crystal  symmetry  functional  result  expt.
PdPt4Au  P4/mmm  DFT (r2SCAN)  product of resistivity and electron mean free path along the least favourable axis 8.79 ×10⁻¹⁶ Ω m²; degree of spin polarization of the current 6 %  -
monoclinic C5H5CuIN3O  C2/c  r2SCAN+rVV10  cell volume per atom 12.1 Å³ per atom  volume = 12.52 Å³/atom (100 K, diffraction)
LiNbAs2O7  P1  DFT (r2SCAN)  nearest-neighbour bond length d(As–O) 1.67 Å; nearest-neighbour bond length d(Nb–O) 1.73 Å; nearest-neighbour bond length d(Li–O) 1.89 Å  -
tetragonal RhNbO4 (rhodium niobium oxide)  I41md  DFT (r2SCAN)  average electron effective mass 2.70 m_e  -
YbIr2  Fd-3m  DFT (r2SCAN)  ω_p 2.69 eV; RMS Fermi velocity 1.54 ×10⁵ m/s; electrical resistivity times electron MFP 13.2 ×10⁻¹⁶ Ω m²  -
Cu5Au6As  Immm  DFT (r2SCAN)  nearest-neighbour bond length d(Cu–Au) 2.62 Å; nearest-neighbour bond length d(Au–As) 2.83 Å  -
orthorhombic Mg-Pd-Sn compound Mg3PdSn  Pmma  DFT (r2SCAN)  interband ε_2 at 0.5 eV 56; interband ε_2 at 0.75 eV 43; interband ε_2 at 1 eV 31; interband ε_2 at 1.25 eV 33; interband ε_2 at 1.5 eV 27; interband ε_2 at 2 eV 26  -
YScZn2  Fm-3m  DFT (r2SCAN)  cell volume per atom 20.6 Å³ per atom  -